| compound | space group | system | method | remark | result | experiment |
|---|---|---|---|---|---|---|
| BiSbSe₂Te | R3m, #160 | 2D sheet, 1 ML | PBE+D3(BJ) | - | CBM depth below vacuum 4.67 eV | - |
| ordered Mg₀.₅Cd₀.₅S₀.₅Se₀.₅ | P3m1, #156 | Sb_Mg center, 1 out of 9 | GGA-PBEsol | doubtful | energy of substitution 4.03 eV | - |
| NbTiO₄ | Cmmm, #65 | (010) facet, film thickness 13.7 Å | GGA-PBE | - | calculated band-gap energy 0.00 eV | - |
| CuAgSrSi | R3m, #160 | (112̄0) facet, film thickness 4.2 Å | GGA-PBEsol | - | electron work function 3.20 eV | - |
| Al₂CuNi | P4/mmm, #123 | (110) facet, film thickness 8.2 Å | GGA-PBE | - | electronic DOS in a window of about ±0.2 eV centered on the Fermi energy 0.366 states/eV per atom | - |
| MoGeSi | I4mm, #107 | (110) facet, film thickness 11.5 Å | GGA-PBEsol | - | mean nearest-neighbour (NN) spacing 2.564 Å; separation of the film's two opposite outermost atomic planes 9.379 Å; shortest interatomic distance d_min 2.494 Å | - |
| ordered Sn₀.₅Ge₀.₅Te | Cm, #8 | (010) facet, film thickness 8.5 Å | PW91 | - | CBM depth below vacuum 4.01 eV | - |
| WZn₃N₄ | Pmn2₁, #31 | - | HSE06@PBE | - | calculated band-gap energy 3.87 eV | band gap = 4.0 eV (powder, diffuse reflectance) |
| ferroelectric lithium tantalate | - | Pd_Li center, 1 out of 8 | rSCAN | - | cell spin magnetic moment 1 Bohr magnetons; maximum site-projected spin moment 0.779 Bohr magnetons | - |
| ordered Hf₀.₅Ti₁.₅N | Amm2, #38 | - | GGA-PBEsol | - | ΔH_f -1.44 eV per atom | - |
| Hf2SeTe3 | P3m1 | Cl substituting for Se, 1 in 4 | PET-OMat-S (machine-learned potential) | doubtful: it includes the strain energy of another functional's geometry | energy of substitution -0.72 eV | - |
| ordered SnS₁.₅Te₀.₅ | Ima2, #46 | - | r2SCAN meta-GGA | - | a-axis length 7.844 Å; b lattice parameter 10.68 Å; lattice parameter c 7.514 Å | - |
| PtCoW₂P₂ | Pmn2₁, #31 | (100) facet, film thickness 5.9 Å | GGA-PBE | - | surface energy 1.76 J/m2 | - |
| NiMoSi | F4̄3m, #216 | - | GGA-PBEsol | - | electronic DOS in a window of about ±0.4 eV centered on the Fermi energy 1.077 states/eV per atom; spin polarization ratio near the Fermi energy 12.95 %; maximum site-projected spin moment 0.740 Bohr magnetons | - |
| Cd₂Zn₃MgO₆ | Cm, #8 | - | GGA-PBE | - | atomic volume 13.7 Å^3/atom | - |
| ordered In₀.₅Ga₀.₅Sb | P3m1, #156 | (112̄0) facet, film thickness 4.4 Å | GGA-PBEsol | - | mean nearest-neighbour (NN) spacing 2.647 Å; separation of the film's two opposite outermost atomic planes 3.022 Å; shortest interatomic distance d_min 2.604 Å | - |
| T′-lanthanum cuprate | I4/mmm, #139 | (100) facet, film thickness 10.0 Å | PBEsol+D3(BJ) | - | electronic DOS in a window of about ±0.2 eV centered on the Fermi energy 0.243 states/eV per atom | - |
| layered hexagonal aluminum nitride | P6₃/mmc, #194 | (112̄0) facet, film thickness 9.9 Å | DFT-LDA | doubtful: it includes the strain energy of another functional's geometry | surface energy 2.36 J/m2 | - |
| ordered Cd₀.₅Hg₀.₅Se₀.₅Te₀.₅ | R3m, #160 | Bi_Se center, 1 out of 7 | PBE+D3 | doubtful: it includes the strain energy of another functional's geometry | energy of substitution 1.90 eV | - |
| BiCuOTe | P4/nmm, #129 | (100) facet, film thickness 6.0 Å | GGA-PBEsol | - | mean nearest-neighbour (NN) spacing 2.355 Å; separation of the film's two opposite outermost atomic planes 4.459 Å; shortest interatomic distance d_min 2.155 Å | - |
| NbTaC | P2/m, #10 | Cl_C center (next to 2 Nb and 4 Ta), +1% biaxial strain in the (001) plane ({10-10} of the parent hexagonal lattice), 12.5% Cl doping | GGA-PBE | - | electronic DOS in a window of about ±0.4 eV centered on the Fermi energy 0.422 states/eV per atom | - |
| Ta₂Se₅ | Pbam, #55 | Taᵢ× center, supercell size: 28 atoms, chemical potential limit: Se-rich | GGA-PBEsol | - | defect formation energy 1.95 eV | - |
| orthorhombic NiTiSi | - | Al_Si center, 1 out of 8 | GGA-PBEsol | - | a-axis length 6.110 Å; b lattice parameter 3.640 Å; lattice parameter c 6.977 Å; mean dopant–neighbour distance over the 9 closest atoms 2.513 Å; change in average atomic volume 1.063 % | - |
| α-zirconium monosilicide | Pnma, #62 | Oᵢ× center, supercell size: 32 atoms, chemical potential limit: Si-rich | r2SCAN meta-GGA | doubtful: it includes the strain energy of another functional's geometry | defect formation energy -1.81 eV | - |